## trigonal ordered In0.5Al0.5As0.5Sb0.5 (space group P3m1)
PBEsol results
remark: without LO-TO splitting
highest optical phonon frequency at Γ: 335 cm^-1

## cubic NbLi3S4 (space group P-43m)
PBEsol results
average electron effective mass: 1.83 m₀

## SnSSe, sheet
RPBE results
remark: doubtful
valence band maximum below the vacuum level: 6.50 eV

## monoclinic ordered Sn0.2Si0.8 (space group Cm)
GLLB-SC results
direction-averaged hole mass m_h (harmonic mean): 0.205 m₀

## 2H-copper gallium oxide, biaxially strained by +3% in the (0001) plane
PBEsol results
volume: 11.4 Å^3/atom
experiment: unstrained CuGaO2 (R-3m): volume 11.32 Å³/atom (diffraction)

## monoclinic Cd2PbS3 (space group Cc), -3.6% [010] uniaxial strain
PBEsol results
average electron effective mass: 0.61 m₀

## BiAsSeTe2, sheet, in the unit cell of BiInSeTe2
PBE results
calculated energy band gap: 0.42 eV

## tetragonal AlYLu2O6 (space group I4/m)
PBEsol results
ΔE_f: -3.20 eV/atom

## VNbS4, sheet
HSE06 results
largest single-site spin moment (m_max): 1.489 μ_B

## monoclinic Ni3PtGeSi3 (space group Pm), external pressure of 9 GPa
PBEsol results
longest center-to-vertex distance in the Pt coordination polyhedron: 2.762 Å
volume strain ε_V: -4.460 %

## Cd2ZnCl6 (space group P-3m1)
HSE06@PBE results
calculated energy band gap: 4.91 eV

## CoPtNi2Si4 (space group Pm)
r²SCAN results
density of states within about 0.2 eV of the Fermi energy: 0.278 states/eV per atom

## trigonal ordered TaMoS3.5Se0.5 (space group P3m1), biaxially strained by +0.75% in the (0001) plane
LDA results
density of states within about 0.4 eV of the Fermi energy: 0.330 states/eV per atom

## monoclinic NaOH (space group P21/m)
PBEsol results
remark: without LO-TO splitting
highest optical phonon frequency at Γ: 3673 cm^-1

## HfTaC (space group P3m1)
WC results
density of states within about 0.2 eV of the Fermi energy: 0.944 states/eV per atom
mean Fermi velocity ⟨v_F⟩: 2.972 10⁵ m/s

## InScO3 (space group P63/mmc)
LDA results
volume: 12.4 Å^3/atom